Calculated properties

| Formula | Symmetry | Case | Theory | Remark | Result | experiment |
|---|---|---|---|---|---|---|
| trigonal Hf₃SSe₅ | P3m1 | - | r2SCAN+rVV10 | - | theoretical minimum direct band gap 1.565 eV | - |
| trigonal Th₂NAsO | P3m1 | +1.5% biaxial strain in the (0001) plane | HSE06 hybrid DFT | - | theoretical minimum direct band gap 1.864 eV | - |
| zincblende aluminium antimonide | - | +1% uniaxial strain along [110] | PBEsol+D3(BJ) | - | theoretical minimum direct band gap 1.682 eV | unstrained AlSb (F-43m): smallest direct gap 2.3 eV (300 K) |
| cubic ordered Sc₀.₇₅In₀.₂₅N | Pm3̄m | at 5 GPa | HSE12s | - | theoretical minimum direct band gap 1.943 eV | - |
| CdZnSSe | Pmm2 | - | PBE0 | - | theoretical minimum direct band gap 2.667 eV | Cd0.5Zn0.5S0.5Se0.5 (wurtzite, P63mc): band gap 2.43 eV (film, 300 K, optical transmission) |
| orthorhombic Al₂STe₂ | Imm2 | - | HSE06 hybrid DFT | - | theoretical minimum direct band gap 3.437 eV; hole effective mass m_h* harmonically averaged over directions 0.591 m0; arithmetic mean of the Voigt and Reuss shear moduli 16.70 GPa; E_Hill 40.39 GPa; Poisson's ratio (Voigt–Reuss–Hill average) 0.209; isotropic aggregate V_P 3.454 km/s | - |
| BeZnTe2 | R3m | +4.5% biaxial strain in the (0001) plane | WC | - | theoretical minimum direct band gap 1.403 eV | - |
| monoclinic Sb₂SO₆ | C2/c | -2.25% biaxial strain in the (010) plane | PBE0-1/3 | - | theoretical minimum direct band gap 5.808 eV | - |
| monoclinic NKN | Pm | - | HSE06 hybrid DFT | - | theoretical minimum direct band gap 3.733 eV | - |
| stannite Cu2HgSiTe4 | I-42m | +1.6% uniaxial strain along [100], other dimensions held | evGW0@r2SCAN | - | theoretical minimum direct band gap 0.433 eV | - |
| rhombohedral CdZn₃Se₃Te | R3m | - | HSE06 hybrid DFT | - | theoretical minimum direct band gap 1.428 eV; hole effective mass m_h* harmonically averaged over directions 0.292 m0 | - |
| 3R-tungsten(IV) sulfide | R3m | +2.4% uniaxial strain along [11-20] | GFN1-xTB (tight binding) | doubtful: it relaxed to a cell whose proportions differ from the given one's by over 8% | theoretical minimum direct band gap 1.923 eV | unstrained WS2 (3R, R3m): smallest direct gap 2.06 eV (77 K, A exciton transition energy, exciton binding not added) |
| CdP2 | Pna21 | -1.5% uniaxial strain along [010] | HSE06 hybrid DFT | - | theoretical minimum direct band gap 2.481 eV | unstrained CdP2 (P43212): band gap 2.02 eV (single crystal, 293 K) |
| rhombohedral NaSbN₂ | R3̄m | - | HSE06@PBE | - | theoretical minimum direct band gap 2.965 eV | - |
| trigonal InAl₂P₂Sb | P3m1 | - | HSE06 hybrid DFT | doubtful | theoretical minimum direct band gap 0.335 eV | - |
| rhombohedral ordered Sr₀.₅Ca₀.₅F₂ | R3̄m | - | mBJ | - | theoretical minimum direct band gap 10.24 eV | - |
| tetragonal magnesium cadmium beryllium telluride MgCd₂Be₂Te₅ | I4̄m2 | +1.12% shear strain between [001] and [110] | r2SCAN+D3(BJ) | - | theoretical minimum direct band gap 2.106 eV | - |
| trigonal yttrium aluminum selenide YAlSe₃ | P3m1 | - | PBE0 | - | theoretical minimum direct band gap 2.517 eV | - |
| orthorhombic strontium dioxide | Cmcm | on the lattice of CaO2 | HSEsol | - | theoretical minimum direct band gap 5.045 eV | - |
| trigonal B₃PAsSb | P3m1 | - | HISS | - | theoretical minimum direct band gap 2.586 eV | - |
| Ca4Bi6O13 | Amm2 | at 5 GPa | TASK | - | theoretical minimum direct band gap 2.838 eV | Ca4Bi6O13 (Amm2) at ambient pressure: band gap 2.82 eV (powder, diffuse reflectance) |
| β-tellurium(VI) oxide | - | at 4 GPa | sX-LDA | - | theoretical minimum direct band gap 3.024 eV | - |
| trigonal mercury tin selenide HgSnSe | P3m1 | - | MS-PBEl | - | theoretical minimum direct band gap 0.879 eV | - |
| trigonal HfZr₂S₂Se₄ | P3m1 | +1.5% biaxial strain in the (0001) plane, other dimensions held | DFT-LDA | - | theoretical minimum direct band gap 0.883 eV | - |